| Compound | Space group | System | Functional | Remark | Result | measured |
|---|---|---|---|---|---|---|
| magnesium vanadium oxide MgVO$_3$ | Cmcm, orthorhombic | uniaxial strain ε = -1% along [001] | PBEsol+U | - | calculated bandgap 2.63 eV | - |
| Ir2Rh2Cu | Cm | at 10 GPa | r2SCAN meta-GGA | - | length of lattice vector a 8.365 Å; b 3.744 Å; lattice constant c 5.918 Å; D$_{calc}$ 16.55 g/cc; mean nearest-neighbor separation 2.628 Å; d$_{min}$(Cu–first shell) 2.625 Å | - |
| Sr-Mg-In compound SrMgIn$_2$ | Fm$\bar{3}$m, cubic | - | DFT (PBEsol) | without LO-TO splitting | ω$_{max}$(Γ) 151 1/cm | - |
| B2 CdY | - | - | r2SCAN meta-GGA | - | atomic volume 26.1 Å³ per atom | volume 25.72 Å³/atom (diffraction) |
| Al$_2$GaBAs$_4$ | R3m, rhombohedral | - | WC | - | electron effective mass m* 0.11 m0 | - |
| Y-Cu-Ga compound Y$_2$CuGa | Fm$\bar{3}$m, cubic | - | rSCAN | - | atomic volume 21.9 Å³ per atom | - |
| NaIrSe2 | R3m | - | PET-OMat-S (machine-learned potential) | without LO-TO splitting | ω$_{max}$(Γ) 246 1/cm | - |
| MoTlOCl4 | C2 | -0.75% biaxial strain in the (100) plane | optB86b-vdW+U | - | maximum site-projected spin moment 0.932 μB | - |
| Ti$_2$GeAsTe$_2$ | P$\bar{4}$m2, tetragonal | - | r²SCAN+rVV10 | - | calculated bandgap 0.00 eV | - |
| MoSi$_5$Ge$_6$ | P3m1, trigonal | - | DFT (PBEsol) | - | elastic modulus C$_{33}$ 180.8 GPa; elastic modulus C$_{44}$ 32.53 GPa; isotropic Poisson ratio (VRH) 0.289; polycrystalline longitudinal elastic wave velocity v$_l$ 5.598 km s⁻¹; speed of sound (shear waves, polycrystal) 3.050 km s⁻¹; Debye temperature Θ$_D$ from the average sound velocity 365.1 K | - |
| vanadium tantalum titanium carbide VTa$_4$TiC$_6$ | P$\bar{3}$m1, trigonal | - | DFT (PBEsol) | - | enthalpy of formation -0.70 eV per atom | - |
| Ru-Zn compound Ru$_3$Zn | P$\bar{6}$m2, hexagonal | - | DFT (PBEsol) | - | atomic volume 13.4 Å³ per atom | - |